Task: estimate the MACE-MPA-0 (machine-learned potential) result for TiMoGe (space group I4/mmm, tetragonal) (remark: doubtful: the cell is unstable against strain in DFT).
Answer: elastic stiffness coefficient c44 76.79 GPa and Hill-averaged Poisson ratio 0.379

Q: What does DFT (PBEsol) give for Mg2CdZnS4 (space group I-42m, tetragonal)?
A: The elastic stiffness coefficient c44 is 30.02 GPa, the ω_max(Γ) of the simulation cell is 346.5 cm^-1, the Hill-averaged Poisson ratio is 0.351, the v_L (polycrystal) is 5.234 km/s, the polycrystalline shear wave velocity is 2.509 km/s and the Debye temperature (elastic) is 299.0 K.

Task: estimate the PET-OMAD-S (machine-learned potential) result for Mg2AgGaTe4 (space group I-42m, tetragonal).
Answer: elastic stiffness coefficient c44 18.39 GPa, Hill-averaged Poisson ratio 0.333, v_L (polycrystal) 3.474 km/s, polycrystalline shear wave velocity 1.740 km/s and Debye temperature (elastic) 183.7 K

Q: What does PET-MAD-S 1.6 (machine-learned potential) give for Ag2CdI4 (space group P-42m, tetragonal)?
A: The elastic stiffness coefficient c44 is 8.39 GPa, the Hill-averaged Poisson ratio is 0.360, the v_L (polycrystal) is 2.067 km/s, the polycrystalline shear wave velocity is 0.967 km/s and the Debye temperature (elastic) is 96.29 K.

Q: What does SevenNet-l3i5 (machine-learned potential) give for Mn6N (space group P-31m, trigonal)?
A: The elastic stiffness coefficient c44 is 63.03 GPa, the Hill-averaged Poisson ratio is 0.238, the v_L (polycrystal) is 5.162 km/s, the polycrystalline shear wave velocity is 3.027 km/s and the Debye temperature (elastic) is 456.4 K.

Q: What does MACE-MPA-0 (machine-learned potential) give for LaZrAs2 (space group R-3m, rhombohedral)?
A: The elastic stiffness coefficient c44 is 82.40 GPa, the Hill-averaged Poisson ratio is 0.242, the v_L (polycrystal) is 5.087 km/s, the polycrystalline shear wave velocity is 2.967 km/s and the Debye temperature (elastic) is 338.5 K.

Task: estimate the PET-OMat-S (machine-learned potential) result for Zn6MgS6Se (space group R3m).
Answer: elastic stiffness coefficient c44 23.63 GPa, Hill-averaged Poisson ratio 0.303, v_L (polycrystal) 5.189 km/s, polycrystalline shear wave velocity 2.760 km/s and Debye temperature (elastic) 332.4 K

Task: estimate the HSE06 hybrid DFT result for MgScPtAu (space group F-43m, cubic).
Answer: elastic stiffness coefficient c44 54.61 GPa, Hill-averaged Poisson ratio 0.346, v_L (polycrystal) 3.946 km/s, polycrystalline shear wave velocity 1.915 km/s and Debye temperature (elastic) 246.1 K

Q: What does DFT (PBEsol) give for AgHg2BTe4 (space group I-4, tetragonal)?
A: The elastic stiffness coefficient c44 is 24.41 GPa, the Hill-averaged Poisson ratio is 0.347, the v_L (polycrystal) is 3.177 km/s, the polycrystalline shear wave velocity is 1.537 km/s and the Debye temperature (elastic) is 168.0 K.

Task: estimate the PET-OMat-S (machine-learned potential) result for MgVRh2 (space group P4/mmm).
Answer: elastic stiffness coefficient c44 82.81 GPa, Hill-averaged Poisson ratio 0.300, v_L (polycrystal) 5.196 km/s, polycrystalline shear wave velocity 2.777 km/s and Debye temperature (elastic) 378.0 K

Q: What does GFN1-xTB (tight binding) give for SnGe4Si (space group P3m1, trigonal)?
A: The elastic stiffness coefficient c44 is 27.70 GPa, the Hill-averaged Poisson ratio is 0.306, the empirically estimated Vickers hardness is 4.527 GPa, the v_L (polycrystal) is 4.715 km/s, the polycrystalline shear wave velocity is 2.493 km/s and the Debye temperature (elastic) is 283.4 K.

Task: estimate the DFT-LDA result for NbPd (space group P4/nmm, tetragonal).
Answer: elastic stiffness coefficient c44 95.94 GPa

Task: estimate the DFT (PBEsol) result for Zr4SbC2As (space group P-6m2, hexagonal).
Answer: elastic stiffness coefficient c44 122.9 GPa, Hill-averaged Poisson ratio 0.280, v_L (polycrystal) 6.033 km/s, polycrystalline shear wave velocity 3.336 km/s and Debye temperature (elastic) 432.6 K

Q: What does HSE06 hybrid DFT give for YV2Sn2 (space group I4/mmm, tetragonal) (remark: doubtful: the cell is unstable against strain in DFT)?
A: The elastic stiffness coefficient c44 is 48.29 GPa and the Hill-averaged Poisson ratio is 0.334.

Task: estimate the MACE-MPA-0 (machine-learned potential) result for SrCO3 (space group R3m, rhombohedral).
Answer: elastic stiffness coefficient c44 18.01 GPa, Hill-averaged Poisson ratio 0.286, v_L (polycrystal) 4.923 km/s, polycrystalline shear wave velocity 2.693 km/s and Debye temperature (elastic) 374.0 K
As measured, SrCO3 (Pnma) has a longitudinal speed of sound of 5.3 km/s (isotropic average from Brillouin elastic constants) and a transverse speed of sound of 2.8 km/s (isotropic average from Brillouin elastic constants).

Task: estimate the SevenNet-0 (machine-learned potential) result for Li2TlAsO4 (space group I-42m, tetragonal).
Answer: elastic stiffness coefficient c44 4.67 GPa, Hill-averaged Poisson ratio 0.392, v_L (polycrystal) 3.308 km/s, polycrystalline shear wave velocity 1.393 km/s and Debye temperature (elastic) 194.1 K

Q: What does PET-MAD-S 1.6 (machine-learned potential) give for Nb7V (space group I4/mmm)?
A: The elastic stiffness coefficient c44 is 7.15 GPa, the Hill-averaged Poisson ratio is 0.443, the v_L (polycrystal) is 4.063 km/s, the polycrystalline shear wave velocity is 1.299 km/s and the Debye temperature (elastic) is 169.1 K.

Task: estimate the HSE06 hybrid DFT result for HfZrMo2 (space group P4/mmm).
Answer: elastic stiffness coefficient c44 -17.36 GPa

Task: estimate the PBE0 result for Fr2PIBr4 (space group I4mm, tetragonal).
Answer: elastic stiffness coefficient c44 5.21 GPa, ω_max(Γ) of the simulation cell 346.8 cm^-1, E_mix (ref. Fr2PBr5 and Fr2PI5, both I4mm) 7.957 meV atom⁻¹, Hill-averaged Poisson ratio 0.266, v_L (polycrystal) 1.798 km/s and polycrystalline shear wave velocity 1.016 km/s

Task: estimate the HSE06 hybrid DFT result for YCo2Sn (space group Fm-3m) (remark: doubtful).
Answer: elastic stiffness coefficient c44 56.52 GPa, Hill-averaged Poisson ratio 0.269, v_L (polycrystal) 4.595 km/s, polycrystalline shear wave velocity 2.584 km/s and Debye temperature (elastic) 325.0 K

Q: What does AM05 give for CuHg2GaSe4 (space group I-4, tetragonal)?
A: The elastic stiffness coefficient c44 is 25.24 GPa, the Hill-averaged Poisson ratio is 0.357, the v_L (polycrystal) is 3.442 km/s, the polycrystalline shear wave velocity is 1.621 km/s and the Debye temperature (elastic) is 184.1 K.

Task: estimate the GFN1-xTB (tight binding) result for Ga4Al2P5Sb (space group P3m1, trigonal).
Answer: elastic stiffness coefficient c44 23.42 GPa, Hill-averaged Poisson ratio 0.314, empirically estimated Vickers hardness 4.474 GPa, v_L (polycrystal) 5.426 km/s, polycrystalline shear wave velocity 2.826 km/s and Debye temperature (elastic) 332.3 K

Task: estimate the PET-OMAD-S (machine-learned potential) result for CdInPSe (space group R3m, rhombohedral).
Answer: elastic stiffness coefficient c44 19.85 GPa, Hill-averaged Poisson ratio 0.319, v_L (polycrystal) 4.109 km/s, polycrystalline shear wave velocity 2.117 km/s and Debye temperature (elastic) 236.2 K

Q: What does Stillinger-Weber (force field) give for Cd3ZnSTe3 (space group P3m1, trigonal)?
A: The elastic stiffness coefficient c44 is 20.59 GPa, the Hill-averaged Poisson ratio is 0.296, the v_L (polycrystal) is 3.752 km/s, the polycrystalline shear wave velocity is 2.020 km/s and the Debye temperature (elastic) is 215.8 K.